Calculated properties

Calculations on Sc2Hg2O (Fd-3m) (element: Sc) with r2SCAN+rVV10 with spin-orbit coupling yield a field gradient Vzz at Sc of -11.61 10²¹ V/m², an asymmetry η of the gradient at Sc of 0.00, a quadrupole coupling of ⁴⁵Sc of 61.77 MHz and a frequency of ⁴⁵Sc's highest NQR line of 13.24 MHz.
In experiments on LiAlO2 (P41212), the thermal conductivity is 13.5 W/(m K) (300 K, experimental value quoted from Ortiz et al.). With r²SCAN, we obtain for LiAlO2 (P-4m2) (temperature: 300, grain: 20) a lattice thermal conductivity along c at 300 K by the Boltzmann equation in r2SCAN of 31.36 W/(m K).
With Boltzmann equation in r2SCAN, with As's mass set to 31, we obtain for RuAsP (Pmn21) (temperature: 300, mass of: As, mass: 31.0) a mean lattice thermal conductivity at 300 K by the Boltzmann equation in r2SCAN, with one element's mass changed of 35.50 W/(m K), a lattice thermal conductivity in its best direction at 300 K by the Boltzmann equation in r2SCAN, with one element's mass changed of 37.84 W/(m K), a lattice thermal conductivity in its worst direction at 300 K by the Boltzmann equation in r2SCAN, with one element's mass changed of 32.59 W/(m K), a ratio of the best direction's lattice thermal conductivity to the worst's at 300 K by the Boltzmann equation in r2SCAN, with one element's mass changed of 1.16, a mean lattice thermal conductivity with one isotope of each element at 300 K by the Boltzmann equation in r2SCAN, with one element's mass changed of 38.05 W/(m K) and a mean width of the phonons, as a share of their frequency, at 300 K by the Boltzmann equation in r2SCAN, with one element's mass changed of 0.40 %.
Calculations on CaY4ReIr2AlH24 (P3m1) with r²SCAN yield a density of 5.05 g/cm³, an energy above competing phases of 27 meV/atom and a cohesive energy of 3.56 eV/atom.